K2NiF4-type Sr2TiO4, (100)-plane biaxial strain: +1.5% by LDA -> calculated energy band gap 1.96 eV [experiment: unstrained Sr2TiO4 (I4/mmm): band gap = 3.52 eV (powder, 295 K, diffuse reflectance)]
MoAsF (R3m, rhombohedral) by rVV10 -> calculated energy band gap 1.14 eV
SbNbC2, freestanding sheet, uniaxial strain of +1.2% in the sheet plane, transverse to the shortest primitive vector by HSE06@PBE -> calculated energy band gap 1.33 eV
hexagonal Ge2Sb2Te5 (P-3m1), +1.2% shear strain between [0001] and [1-100] by HSE06@PBE -> calculated energy band gap 0.44 eV [experiment: unstrained Ge2Sb2Te5 (hexagonal, P-3m1): optical gap = 0.5 eV]
cubic perovskite PbSnO3, lattice fixed to that of BaSnO3 by PBE0@PBE -> calculated energy band gap 3.29 eV [experiment: unstrained PbSnO3 (Fd-3m): band gap = 2.8 eV (powder, UV-vis diffuse reflectance)]
wurtzite InSb (P63mc), +2% biaxial strain in the (0001) plane, other dimensions held by PBEsol -> calculated energy band gap 0.00 eV [experiment: unstrained InSb (cubic, F-43m): band gap = 0.18 eV (300 K)]
kyawthuite (BiSbO4), (001)-plane biaxial strain: +2% by GLLB-SC -> calculated energy band gap 4.59 eV
ordered Ba0.5Sr0.5Al4 (Cmmm, orthorhombic) by r²SCAN -> calculated energy band gap 0.00 eV
SbAs (R3m) by HSE06 -> calculated energy band gap 0.00 eV [experiment: band gap = 0 eV (metallic, no gap)]
O3-NaCrO2 (R-3m, rhombohedral) by PBEsol (remark: not the ground state) -> calculated energy band gap 1.17 eV
GaAl4PAs4 (R3m), -2% biaxial strain in the (0001) plane by BLYP -> calculated energy band gap 1.41 eV
V2Se5 (I4/mmm, tetragonal), at 4 GPa by PBEsol -> calculated energy band gap 0.00 eV